Computed values

| crystal | space group | method | result | lab value |
|---|---|---|---|---|
| (101)-oriented AuBaKTe surface | P4/nmm, no. 129 | r²SCAN | surface energy 0.30 J/m² | - |
| AlLiB4C4 | C2/m, no. 12 | diffusion Monte Carlo on cohesion (with LDA's fixed nodes) | cohesive energy by diffusion Monte Carlo 6.14 eV per atom | - |
| (201)-oriented TcGaLaO5 surface | Pbam, no. 55 | r²SCAN | surface energy 1.22 J/m² | - |
| V2RuO6 | P-1, no. 2 | r²SCAN+U | energy above competing phases 7 meV/atom; states at Fermi level 0.18 per eV per atom | - |
| TiPdO4 | Pmn21, no. 31 | r²SCANh | theoretical least direct gap 2.05 eV; theoretical band gap with spin-orbit coupling 1.74 eV; density 5.86 g/cm³; energy above competing phases 29 meV/atom | - |
| (011)-oriented Rb6As2TeSe3S4 surface | P21/m, no. 11 | r²SCAN | surface energy 0.19 J/m² | - |
| Bi2PoTe2 | R-3m, no. 166 | G0W0@HSE06 with spin-orbit coupling | inversion energy by G0W0 (negative if inverted) -0.39 eV; margin of the class by G0W0 0.00 eV; lasting inversion energy by G0W0 0.00 eV | - |
| InAlO3 | P63/mmc | r²SCAN+rVV10 | formation energy -2.61 eV per atom | - |
| Zn2NiMnHfGe4 | P4/nmm, no. 129 | r²SCAN | density 7.99 g/cm³; energy above competing phases 150 meV/atom; cohesive energy 3.80 eV/atom; states at Fermi level 0.34 per eV per atom | - |
| VCuF4 | P21/c, no. 14 | r²SCAN+U | largest atomic moment 1.89 μB; magnetisation 0.33 T; size of the spin polarisation at Fermi level 100 %; lead of parallel spins over the best other order -20 meV per magnetic atom | - |
| Cr6Pt | C2/m | r²SCAN | formation energy -0.06 eV per atom | - |
| Ga2Co | Fm-3m, no. 225 | LDA | magnetic moment 0.00 μB per atom | - |
| Cr2Lu3Si3 | Cmcm, no. 63 | r²SCAN | shear modulus 69.7 GPa; Young's modulus 168 GPa | - |
| Ti2Ba2Te5 | P212121, no. 19 | r²SCAN | density 5.37 g/cm³; energy above competing phases 46 meV/atom; cohesive energy 4.13 eV/atom | - |
| Bi2PbAg2Ba2Te4 | R-3m, no. 166 | r²SCANh | theoretical least direct gap 0.33 eV; density 6.69 g/cm³; energy above competing phases 59 meV/atom | - |
| NbBiO4 | C2, no. 5 | SCAN | volume 20.2 Å³ per atom | NbBiO4 (P-1): volume = 13.55 Å³/atom (diffraction) |
| SnInNb | Cmce, no. 64 | r²SCAN | magnetic moment 0.00 μB per atom | - |
| MoVC | Pmn21, no. 31 | r²SCAN | magnetic moment 0.00 μB per atom | - |
| TiFe3Co4 | P4/mmm | r²SCAN | density 7.89 g/cm³; energy above competing phases 16 meV/atom; cohesive energy 4.95 eV/atom; states at Fermi level 0.38 per eV per atom | - |
| Al2S3 | Pbcn, no. 60 | r²SCAN | density 2.96 g/cm³; cohesive energy 4.35 eV/atom | Al2S3 (P61): cohesive energy = 4.59 eV per atom (heats of formation); Al2S3 (wurtzite, P63mc): density = 2.55 g/cm³ |
| fluorite CdF2 | Fm-3m, no. 225 | AFQMC on cohesion (against r²SCAN) | correction by AFQMC to the cohesive energy -0.01 eV per atom | - |
| HfInYTe5 | P-1, no. 2 | r²SCAN+rVV10 | volume 33.9 Å³ per atom | - |
| Si2O3F2 | P321, no. 150 | r²SCAN | density 2.20 g/cm³; energy above competing phases -8 meV/atom; cohesive energy 5.96 eV/atom | - |
| NiHgO2 | R-3m, no. 166 | r²SCAN+U | density 9.34 g/cm³ | - |